Computed values

formula, space group, theory, mean atomic volume [Å³ per atom], measured
MnTi₂S₆, C2/m, r²SCAN, 20, -
Sc₆AsS₃, P2₁/m, r²SCAN, 20, -
silicon disulfide, Fdd2, HSE06+D3, 23, SiS2 (I-42d): volume 21.34 Å³/atom (diffraction)
CaAg₆Ge₂, P4/mmm, r2SCAN+rVV10, 19, -
ScHfSn, P6₃/mmc, r²SCAN, 22, -
YScO2(O2), Cm, r²SCAN, 12, -
VNiP, Pnma, r²SCAN, 12, -
AgCdGaTe₃, C222, r²SCAN, 32, -
1T-tin diselenide, P-3m1, r2SCAN+rVV10, 26, volume 25.73 Å³/atom (diffraction)
Ca₃Ga₃Al, Imm2, r²SCAN, 25, -
K₃NdSb₂O₆, P-3m1, r²SCAN, 20, -
Sr4Pd5ZnP6, C2/m, r²SCAN, 19, -